| Formula | Space group | System | Method | Remark | Result | expt. |
|---|---|---|---|---|---|---|
| As₄BGa₂In | R3m, no. 160 | - | HSE03 | - | calculated band gap E_g 0.00 eV | - |
| As₃Se₄ | R3̄m, no. 166 | atomically thin sheet, 1-layer | DFT (LDA) | - | calculated band gap E_g 0.00 eV | - |
| GaNiO₃(100) slab | R3̄, no. 148 | 8.2-Å-thick slab | DFT (PBEsol) | - | ionization energy 6.83 eV | - |
| Bi₄O₁₁V₂ | P1̄, no. 2 | W_V, 1/4 substitution | HISS | doubtful: differences from other cells or methods may come from unequal k-meshes, smearings or other settings | max. atomic spin moment m_s 0.757 μ_B | - |
| scheelite-type scandium vanadate | - | - | DFT (r2SCAN) | - | heat of formation -3.15 eV per atom | - |
| CsKO | C2/m, no. 12 | - | MACE-MPA-0 (machine-learned potential) | without LO-TO splitting | highest-frequency Γ mode without LO–TO splitting 283 cm⁻¹ | - |
| BaZn2AlGa4 | Immm | - | hybrid DFT (HSE06) | doubtful: it includes the strain energy of another functional's geometry | heat of formation -0.23 eV per atom | - |
| nickel | - | - | DFT (LDA) | - | N(E) within ~0.4 eV of E_F 1.617 states/eV per atom; spin polarisation of the electronic states near the Fermi level -59.70 %; max. atomic spin moment m_s 0.607 μ_B | ordered moment 0.62 μB (for Ni, neutron scattering) |
| WSSe | Pnma | sheet, 3 layers | rev-vdW-DF2 | - | hole eff. mass (directional harmonic avg.) 0.861 m_0 | - |
| CaNbRh₂ | - | thin (110)-oriented layer, thickness: approx. 9 Å, indexing: ordered cell, substitution: Sr for outermost Ca | DFT (r2SCAN) | - | WF 3.06 eV | - |
| MoPd₇ | Fmmm, no. 69 | Zn_Pd (next to 2 Mo and 10 Pd), 1/28 substitution | hybrid DFT (HSE06) | doubtful: it includes the strain energy of another functional's geometry | ΔE_sub -0.69 eV | - |
| BiLa₂N(100) slab | P4/nmm, no. 129 | 4.8-Å-thick slab | PET-OMat-S (machine-learned potential) | - | γ_surf 0.58 J m⁻² | - |
| Si₆TaTi₂(001) slab | C222, no. 21 | 6.5-Å-thick slab | optB86b-vdW | - | N(E) within ~0.2 eV of E_F 0.978 states/eV per atom | - |
| ordered VPtS₁.₅Se₂.₅ | Cm, no. 8 | - | r²SCAN+D3(BJ) | - | calculated HOMO-LUMO gap 0.154 eV | - |
| Ni3Cu | Imm2 | (100) surface, 4.9 Å film | PBEsol+DMFT | - | largest paramagnetic-state d-shell local moment at long times 0.725 μ_B; maximum equal-time d-shell moment 1.029 μ_B; m*/m_band 3.230 | - |
| AsMoP(010) slab | Cmc2₁, no. 36 | 11.5-Å-thick slab | DFT (r2SCAN) | - | avg. NN distance r_NN 2.371 Å; film thickness t from the outermost nuclear positions 10.50 Å; minimum atomic pair distance r_min 2.278 Å | - |